Computed values

When As2Se2S (space group R-3m) is calculated with HSE06+D3, the static dielectric constant ε0 is 368.5. When TaReSi4 (space group F222, orthorhombic) is calculated with HSE06, the net magnetic moment μ is 0.00 μB per atom. When Ti3Ru3AsP2 (space group P-62m, hexagonal) (spin-orbit: if heavy) is calculated with isotropic Eliashberg theory in r²SCAN, the isotropic Eliashberg Tc is 10.8 K. When ReO2 (space group Pbcn, orthorhombic) (wavelength: 1550, thickness: 10) is calculated with r2SCAN, the CIE a* is -5, the b* is 1, the C* is 6, the flat-surface solar absorptance is 59 %, the visible light transmittance of a film 10 nm thick is 33 % and the width of the photon-energy range with indefinite permittivity is 0.00 eV. When emplectite (BiCuS2) is calculated with HSE06, the calculated band gap Eg is 1.30 eV. As measured, BiCuS2 (Pnma) has a band gap of 1.65 eV. When B22P3S4 (space group P-3m1, trigonal) is calculated with r²SCAN with the gap of HSE06, with independent particles, the largest principal static electronic refractive index n(0) is 2.68 and the effective single-oscillator energy is 5.2 eV. When CrN (space group P63/mmc, hexagonal) is calculated with r2SCAN, the bulk elastic modulus is 265 GPa. In the lab, CrN (Pnma) shows a bulk modulus of 243 GPa (zero-pressure modulus from compression). We ran HSE06 with spin-orbit coupling where it matters, over all directions on Th3P4 (space group I-43d) and found that its conduction-band effective mass is 0.31 m₀. When Li2Ag4Te3 (space group P-3m1, trigonal) (gap: HSE06) is calculated with r²SCAN+D4 with the gap of HSE06, with independent particles, the layer thickness d (OD = 3, λ = 193 nm) is 50 nm, the film refractive index at 193 nm is 1.37 and the imaginary part of the film's refractive index at 193 nm is 2.17. When BaB2Se6 (space group Cmce, orthorhombic) (temperature: 300, bands: hse06, carriers: holes, doping: 19) is calculated with strained cells' stresses (r²SCAN+rVV10), the longitudinal elastic constant supplied to AMSET is 48 GPa. When ScZr (space group P-6m2, hexagonal) is calculated with G₀W₀@r²SCAN, the inelastic lifetime τ of 2 eV electrons in the G0W0 approximation is 3.8 fs, the single-shot GW inelastic MFP of excited electrons at 2 eV is 0.9 nm, the single-shot GW inelastic MFP of excited electrons at 5 eV is 0.3 nm, the G0W0 hole lifetime at 2 eV is 1.8 fs and the hole IMFP at 2 eV (G0W0) is 0.7 nm. We ran r²SCAN+rVV10 on MgTe2 (space group Pbca, orthorhombic) and found that its V/N is 29.5 Å³ per atom. In experiments on MgTe2 (Pa-3), the volume is 28.89 Å³/atom (diffraction). We ran r2SCAN on In2Se3 (space group P63mc, hexagonal) and found that its V/N is 26.6 Å³ per atom. In experiments on In2Se3 (R-3m), the volume is 27.85 Å³/atom (diffraction). When γ-Ca2SiO4 (space group Pnma, orthorhombic) (temperature: 600) is calculated with r2SCAN, the LTC in the direction of easiest heat flow at 600 K from the phonon Boltzmann equation at the r2SCAN level is 4.60 W/m·K, the isotopically pure average lattice thermal conductivity at 600 K (r2SCAN, BTE) is 3.89 W/m·K, the Γ_4ph/Γ_total of heat-carrying phonons at 600 K (r2SCAN, BTE) is 10.0 %, the phonon mean free path at 50% cumulative lattice thermal conductivity at 600 K (BTE, r2SCAN) is 13.1 nm, the aa component of the lattice thermal conductivity tensor at 600 K (BTE with r2SCAN force constants) is 4.60 W/m·K and the b-axis lattice thermal conductivity at 600 K from the Boltzmann transport equation with r2SCAN is 2.83 W/m·K. When ScMoN2 (space group P63/mmc, hexagonal) is calculated with r2SCAN, the crystal density is 6.72 g/cm^3, the energy relative to competing phases is 129 meV/atom, the cohesive energy Ec is 6.03 eV/atom and the Fermi-level density of states is 0.76 per eV per atom. We ran r²SCAN+rVV10 on MgAl14O18(NO3)2(OH)6 (space group P-1, triclinic) and found that its net magnetic moment μ is 0.00 μB per atom. We ran r2SCAN on LaPo (space group Fm-3m, cubic) and found that its CIELAB a* − b* is 22. When KMo2O4 (space group P-1, triclinic) (temperature: 900, bands: hse06, carriers: electrons, doping: 19) is calculated with phonons at Γ and the response to a field (r²SCAN), the low-frequency dielectric constant used as input to AMSET is 13.1 and the ħω_po is 45 meV. We ran r2SCAN on MgAl (space group P-6m2) and found that its net magnetic moment μ is 0.00 μB per atom. We ran r2SCAN on Cr4Al3B4 (space group Immm) and found that its maximum local magnetic moment is 0.89 μB, its net magnetization is 0.00 T, its absolute spin polarisation at the Fermi level is 0.00 % and its energetic preference for ferromagnetism over the lowest-lying alternative ordering is -15 meV per magnetic atom. We ran r2SCAN on GaAl3O6 (space group P-1, triclinic) and found that its bulk elastic modulus is 199 GPa. We ran HSEsol on Rb4LiSn8TeBr3Cl16 (space group P1) and found that its calculated band gap Eg is 3.10 eV. When Sn4GeSi3 (space group P-43m) is calculated with r2SCAN, the net magnetic moment μ is 0.00 μB per atom. When GaGe2SbTe6 (space group R3, rhombohedral) is calculated with r²SCAN+rVV10, the energy relative to competing phases is 29 meV/atom. We ran r2SCAN on Cs4HgGa12Sb6P4 (space group R-3, rhombohedral) and found that its LTC in the direction of easiest heat flow at room temperature from the phonon Boltzmann equation at the r2SCAN level is 1.35 W/m·K. We ran r2SCAN on Ra2HgSn (space group Pmma, orthorhombic) and found that its net magnetic moment μ is 0.00 μB per atom. When TcAlGe (space group P4/nmm, tetragonal) (pair: Al Ge) is calculated with a learned potential, in random cells that it relaxed and DFT didn't, the MLFF-predicted energy of ordering for MLFF-relaxed structures not relaxed in DFT is 6 meV/atom. We ran r2SCAN on Mg4InAsSe4 (space group R3m, rhombohedral) and found that its shear modulus μ is 19 GPa and its modulus of elasticity is 52 GPa. We ran r2SCAN on Sr2BiSnO6 (space group P21/c, monoclinic) and found that its V/N is 14.4 Å³ per atom. We ran r2SCAN on CaInGaO4 (space group Pnma, orthorhombic) and found that its crystal density is 5.97 g/cm^3, its energy relative to competing phases is 39 meV/atom and its cohesive energy Ec is 5.00 eV/atom. We ran r²SCAN+rVV10 on SrCa3Al2Ge2O12 (10-17) (space group R3m, rhombohedral) and found that its E_surf is 1.35 J/m^2. We ran r²SCAN+U on DyCoO3 (301) (space group Pnma, orthorhombic) (ISPIN = 1) (remark: may be polar) and found that its E_surf is 2.02 J/m^2.